- rhombohedral KNbO3 in R3m, +1% uniaxial strain along [11-20]: PBE volume per atom 13.4 Å3/atom; vs measured: unstrained KNbO3 (P4mm): volume = 12.98 Å³/atom (diffraction)
- CoRuTaTi in P4mm: PBEsol volume per atom 14.1 Å3/atom
- rock-salt CaTe in Fm-3m: PBE volume per atom 32.6 Å3/atom; vs measured: volume = 31.93 Å³/atom (diffraction)
- Sc2TeSe in R-3m: PBEsol volume per atom 22.0 Å3/atom
- AgCu2Sn in P-6m2, -1.6% biaxial strain in the (0001) plane: PET-OMAD-S (machine-learned potential) volume per atom 17.0 Å3/atom
- CFeMn2Sn in P4/mmm, -1.5% uniaxial strain along [100]: CHGNet 0.3.0 (machine-learned potential) volume per atom 11.8 Å3/atom
- 1T-PtSe2 in P-3m1, -2.25% biaxial strain in the (0001) plane: LDA volume per atom 18.9 Å3/atom; vs measured: unstrained PtSe2 (P-3m1): volume = 20.18 Å³/atom (diffraction)
- GeHf2O8Si in I-4m2: PBEsol volume per atom 11.1 Å3/atom